Computed values

Q: What does PBEsol give for BaMgGe (barium magnesium germanide) [P4/nmm]?
A: The average volume per atom is 27.9 A^3/atom.
As measured, BaMgGe (P4/nmm) has a volume of 28.42 Å³/atom (diffraction).

Task: estimate the r2SCAN result for the (112̄0) facet of TiNbAlC (titanium niobium aluminum carbide) [P6̄m2] (slab thickness = 7.7 Å).
Answer: electronic DOS in a window of about ±0.2 eV centered on the Fermi energy 0.530 states/eV per atom

Q: What does PBE give for a (112̄0)-oriented In₂CN surface [R3̄m] (slab thickness = 10.0 Å)?
A: The work function is 4.64 eV.

Task: estimate the r2SCAN result for a neutral Sn vacancy (next to 6 Te) in Sn2GeSeTe2 [P3m1] (24-atom cell).
Answer: mean radial displacement of the defect's first coordination shell (positive outward) -0.038 Å and displacement d_max of the most displaced host atom 0.393 Å

Q: What does PBE+D3(BJ) give for TaSSe [P3m1]?
A: The a-axis lattice constant is 3.363 Å and the c-axis length is 24.70 Å.

Q: What does PET-OMAD-S+D3(BJ) (machine-learned potential) give for Mg₃I₅Cl [P31m]?
A: The average volume per atom is 29.7 A^3/atom.

Q: What does TPSS give for K₂TaSbO₆ [P4/mmm]?
A: The theoretical width of the largest electronic gap close to EF is 0.934 eV and the theoretical energy separation between the highest filled and lowest empty states is 0.934 eV.

Task: estimate the PBE result for a (112̄0)-oriented delta-WN surface (slab thickness = 10.0 Å).
Answer: surface energy 1.65 J m⁻²

Q: What does PBEsol give for a (001)-oriented rock-salt NbC surface [Fm3̄m] (slab thickness = 11.2 Å)?
A: The work function is 3.66 eV.
When NbC (Fm-3m) is measured, the work function is 3.8 eV.

Task: estimate the PBE result for a (112̄0)-oriented CdZnSeTe surface [R3m] (slab thickness = 8.4 Å) (remark: doubtful: it includes the strain energy of another functional's geometry).
Answer: surface energy 0.07 J m⁻²

Q: What does PBEsol give for a sheet of FePS3?
A: The E_vac − E_CBM is 4.60 eV.

Q: What does PBE give for a free-standing 2D crystal of NbSe₂ (niobium selenide) [P6₃/mmc] (1-layer)?
A: The work function is 5.52 eV.
In experiments on NbSe2 (P63/mmc), the work function is 5.9 eV.

Task: estimate the PBE result for a (001)-oriented CsGaS₂-mC16 surface [C2/c] (slab thickness = 8.3 Å).
Answer: E_vac − E_CBM 2.66 eV

Task: estimate the PBE result for the neutral silicon vacancy in SnGe₆Si [P3m1] (32-site supercell, all Δμ = 0 relative to the elemental phases) (remark: doubtful: it includes the strain energy of another functional's geometry).
Answer: defect formation enthalpy ΔHf 0.07 eV

Task: estimate the PET-OMat-S (machine-learned potential) result for Sn substituting for Sb in CuMnSb [I-4m2] (1 in 8) (remark: doubtful).
Answer: substitution energy E_sub -0.20 eV

Q: What does AM05 give for the neutral tellurium vacancy (site 2 of 4) in a sheet of Bi₂Sb₂SeSTe₄ (20 atoms/cell) (remark: doubtful)?
A: The work function is 5.00 eV.

Task: estimate the PBEsol result for GeSi₂N₄ [Pm].
Answer: εs 8.8

Q: What does PBEsol give for a (010)-oriented HfZrCN surface [P2₁/m] (slab thickness = 8.1 Å)?
A: The electronic DOS in a window of about ±0.2 eV centered on the Fermi energy is 0.260 states/eV per atom.

Task: estimate the r2SCAN result for Ru₂IrNiSi₈ (ruthenium iridium nickel silicide) [P2/m].
Answer: mean bond length at the Ru site for 8-fold coordination 2.431 Å

Task: estimate the PBEsol result for the (100) surface of WTiSi2 [Imm2] (9.3 Å film).
Answer: surface energy 2.38 J m⁻²

Q: What does PBE give for a free-standing 2D crystal of TiBr₃ (titanium bromide)?
A: The a-axis lattice constant is 6.483 Å and the vertical distance between the top and bottom atoms is 3.015 Å.

Q: What does PBE+D3(BJ) give for a free-standing 2D crystal of NbS₂ (niobium sulfide) [R3̄m] (N = 2 layers)?
A: The cleavage energy is 0.54 J m⁻².

Task: estimate the PBE+D3 result for a free-standing 2D crystal of In₂Ga₂SSe₃ [Cm] (N = 2 layers).
Answer: cleavage energy 0.31 J m⁻²

Q: What does PBE give for LuSiGeNbO₈ [I4̄m2]?
A: The D_calc is 5.933 g/cm³, the mean nearest-neighbour distance is 1.776 Å, the a-axis lattice constant is 6.740 Å, the c-axis length is 6.120 Å, the mean bond length at the Si site for 4-fold coordination is 1.641 Å and the mean bond length at the Ge site for 4-fold coordination is 1.766 Å.

Q: What does r2SCAN give for a neutral interstitial hydrogen atom in Al₃BN₄ [P4̄2m] (in-plane strain: +2.4% biaxial, plane: (001), cell size: 32 atoms, μi = μi(pure element)) (remark: doubtful: it includes the strain energy of another functional's geometry)?
A: The defect formation enthalpy ΔHf is 1.27 eV.

Task: estimate the r2SCAN result for Ta2NbN3 [P3].
Answer: electronic DOS in a window of about ±0.4 eV centered on the Fermi energy 0.103 states/eV per atom

Q: What does r2SCAN give for InGaS₂ (indium gallium sulfide) [Pmn2₁] (remark: doubtful: it relaxed to a cell whose proportions differ from the given one's by over 8%)?
A: The average volume per atom is 23.1 A^3/atom.

Q: What does r2SCAN give for the neutral copper vacancy (next to 4 Al and 8 Cu) in intermetallic Cu₃Al [Pmmm] (32 atoms/cell)?
A: The mean radial displacement of the defect's first coordination shell (positive outward) is -0.024 Å and the displacement d_max of the most displaced host atom is 0.066 Å.

Task: estimate the HSE06 result for a nickel-on-zinc substitution in MgCdZnO₃ (magnesium cadmium zinc oxide) [Cm] (substitution level 1/6).
Answer: theoretical width of the largest electronic gap close to EF 1.625 eV, theoretical energy separation between the highest filled and lowest empty states 1.625 eV, total magnetization of the cell 2.001 Bohr magnetons and maximum local spin moment 1.719 Bohr magnetons

Task: estimate the LDA result for the neutral aluminum vacancy in Ga₂AlP₃ (gallium aluminum phosphide) [P3m1] (24 atoms/cell).
Answer: theoretical width of the largest electronic gap close to EF 1.288 eV and theoretical energy separation between the highest filled and lowest empty states 0.000 eV

Task: estimate the PBEsol result for RbKSn₂O₃ (rubidium potassium tin oxide) [R3̄m].
Answer: electron effective mass m* 0.31 m₀

Task: estimate the PBE result for an aluminum-on-silicon substitution (site 5 of 5) in Si₇C [Amm2] (substitution level 1/28).
Answer: electronic DOS in a window of about ±0.4 eV centered on the Fermi energy 0.137 states/eV per atom